Computed values

Formula & Theory & G$_{iso}$ [GPa] & Polycrystalline Young's modulus E [GPa] & Poisson coefficient ν in the isotropic approximation & Elastic constant C$_{11}$ [GPa] & Elastic constant C$_{12}$ [GPa] & Elastic constant C$_{13}$ [GPa] & measured \\
\hline
tausonite (SrTiO$_{3}$) & vdW-DF2 & 103 & 254 & 0.235 & 289 & 95.5 & 95.5 & shear modulus = 117 GPa (cubic perovskite), Young's modulus = 285 GPa, Poisson's ratio = 0.232 (bulk), C11 = 318.1 GPa (single crystal, 293 K, ultrasonic), C12 = 102.7 GPa (single crystal, 300 K) \\
monoclinic CuMnO$_{2}$ & r2SCAN+rVV10 & 45.1 & 122 & 0.351 & 140 & 63.3 & 99.8 & - \\